DFT results

monoclinic Cu2CdGeSSe3 (Cm), at 2 GPa
functional: LDA
mean atomic volume: 21 A^3/atom

tetragonal Fr3LaF6 (I4/m)
functional: r2SCAN
lowest zone-center optical phonon frequency (negative if imaginary): -41.27 cm-1
direction-averaged optical dielectric constant: 2.264
long-wavelength index of refraction (isotropic average): 1.505
Δn (n_e − n_o): 0.015

tetragonal copper gallium diselenide (CuGaSe2) (P42/m)
functional: r2SCAN
mean atomic volume: 28 A^3/atom
experiment: CuGaSe2 (I-42d): volume 21.76 Å³/atom (293 K, diffraction)

cubic MgHfPtZn (F-43m)
functional: LDA
C44: 83.85 GPa
Poisson's ratio (Hill): 0.341
longitudinal sound velocity v_l (polycrystalline): 4.257 km/s
transverse elastic wave velocity in the polycrystal: 2.089 km/s
θ_D from the mean sound velocity: 276.2 K

tetragonal Ni2CuGa (I4/mmm)
functional: HSE06
enthalpy of formation: -0.3 eV per atom

trigonal RbCaSbCl6 (P312)
functional: PET-OMAD-S+D3(BJ) (machine-learned potential)
remark: doubtful: it relaxed to a cell whose proportions differ from the given one's by over 8%
enthalpy of formation: -1.8 eV per atom

monoclinic Ca2Ga3Zn (Cm)
functional: r2SCAN
theoretical density: 4.727 g/cm^3
⟨d_NN⟩: 2.750 Å
a: 10.57 Å
unit cell dimension b: 4.452 Å
c: 7.330 Å
interaxial angle β in the conventional cell: 133.7 deg

orthorhombic InGa3Al2As6 (Pmm2)
functional: HSE12
theoretical E_gap: 1.7 eV